Cr3VN4 [P-6m2] was studied in PBE, where its largest atom-resolved magnetic moment equals 0.14 Bohr magnetons, its Js equals 0.08 T, its Fermi-level spin polarization magnitude equals 4 % and its energy change from FM to the most stable non-FM ordering equals 1 meV per magnetic atom. K2PdF4 [No. 12] was studied in r2SCANh, where its calculated bandgap energy equals 3.72 eV. Within r2SCAN+rVV10, InGaBr2 [No. 51] is found to have a volume of 28.9 Å³ per atom. Within HSEsol, KZn4P3 [R-3m] is found to have a volume of 19.6 Å³ per atom. When it is measured, the volume is 20.19 Å³/atom (200 K, diffraction). Within r2SCAN, Na2CdO2 [No. 5] is found to have an ε_elec from r2SCAN of 3.91. Within r2SCAN, LuFe2Si2 [No. 57] is found to have a D_calc of 8.18 g/cm^3, an energy relative to the most stable decomposition products of 53 meV/atom and a crystal binding energy relative to isolated atoms of 5.11 eV atom⁻¹. K2Hg3Se4 [No. 60] was studied in HSE06, where its calculated minimum direct band gap equals 2.13 eV and its calculated band gap including spin-orbit coupling equals 2.10 eV. Within PBEsol, Sr2Ta2O7 [No. 36] is found to have a net magnetic moment μ of 0.00 μB/atom.